Simulation summary

Compound & Space group & System & expt. & Functional & Remark & Result \\
\hline
Dy3Ag3Bi4 & I-43d & - & - & DD-r2SCANH & 4f levels left out & excess of the least direct gap over the band gap by DD-r2SCANH 0.17 eV \\
(101̄1)-oriented rhombohedral Al₇Cu₂Ca₃ surface & No. 166 & - & - & r2SCAN meta-GGA & - & work function 3.04 eV \\
rhombohedral TaCuO₃ & No. 167 & - & - & HSE06 hybrid DFT & - & volume 11.0 Å³ per atom \\
(001)-oriented orthorhombic MnBa₂Te₃ surface & No. 62 & - & - & r2SCAN meta-GGA & - & surface energy 0.37 J/m² \\
orthorhombic Pt₃TiSc₂ & No. 71 & - & - & the RPA on formation and cohesion (on r2SCAN's orbitals) & - & cohesive energy by the RPA 6.02 eV per atom \\
calcite-type gallium borate & - & spin polarization neglected & GaBO3 (R-3c): volume 8.53 Å³/atom (100 K, diffraction) & HSE06 hybrid DFT & - & volume 8.6 Å³ per atom \\
orthorhombic CoMoTi₄ & No. 65 & - & - & r2SCAN meta-GGA & - & density 6.13 g/cm³; energy above competing phases 60 meV/atom; cohesive energy 4.95 eV/atom; states at Fermi level 0.57 per eV per atom \\
(116)-oriented tetragonal AlTi₄Ge₇ surface & No. 119 & - & - & DFT (PBEsol) & - & work function 4.41 eV \\
PaMnGe & C2/m & (100) surface, no spin & - & r2SCAN meta-GGA & - & surface energy 1.00 J/m² \\
monoclinic Sb₃TeSe₆ & No. 11 & - & - & r2SCAN+rVV10 & - & volume 29.5 Å³ per atom \\
(111̄)-oriented monoclinic Cd₂Mg₂TeSe₃ surface & No. 5 & - & - & r2SCAN+rVV10 & - & surface energy 0.50 J/m² \\
orthorhombic Zr₂HfN₄ & No. 63 & - & - & r2SCAN meta-GGA & - & calculated band gap 0.26 eV \\
Ba2TeBr2 & P-3m1 & - & - & r2SCAN meta-GGA & - & electronic permittivity by r2SCAN 3.92 \\
hexagonal GaZr₃₆Ge₁₇N₁₈ & No. 187 & - & - & r2SCAN meta-GGA & - & bulk modulus 166 GPa \\
monoclinic SnHgAg₂Se₃S & No. 8 & neutral Ag monovacancy & - & r2SCAN+rVV10 & - & change of the net moment by a vacancy 0.00 μB \\
Nb3Zn3N & Fd-3m & (111) surface & - & r2SCAN meta-GGA & on the Zn side of (111), with the saddle 0.67 eV below the gas & barrier to splitting gaseous H2 in r2SCAN 0 eV \\
(101̄1)-oriented huntite-type erbium iron borate surface & No. 155 & - & - & r2SCAN+U & - & adsorption energy of CO on a metal or metalloid ion -0.59 eV \\
tetragonal ZnCu₂SiTe₄ & No. 82 & - & - & an optimally tuned hybrid (PBE-based) & - & tuned share of exact exchange at short range 31.1 %; spread of the Wannier function that it's tuned on 3.17 Å² \\
(011)-oriented MnP-type ruthenium monophosphide surface & - & - & - & RPBE & on (011), C next to Ru, O to P & energy of CO2's fragments side by side in RPBE -0.06 eV \\
orthorhombic ordered Cd₀.₂₅Zn₀.₇₅Se & No. 31 & - & - & r2SCAN+rVV10 & - & magnetic moment 0.00 μB per atom \\
(0001)-oriented anti-CdI2-type dititanium oxide surface & - & - & - & r2SCAN meta-GGA & - & work function 4.47 eV \\
orthorhombic PdK₂O₂ & No. 71 & - & - & HSE06 hybrid DFT & - & calculated least direct gap 3.52 eV \\
NiSb2O6 & P42/mnm & - & NiSb2O6 (tetragonal trirutile, P42/mnm): band gap 3.2 eV (powder, nanostructure, UV-vis absorption) & r2SCAN+U+rVV10 & - & calculated least direct gap 2.01 eV; calculated band gap with spin-orbit coupling 1.96 eV \\
Y6BiS3 & P21/m & - & - & r2SCAN meta-GGA & the magnetic order is undecided & magnetic moment 0.11 μB per atom \\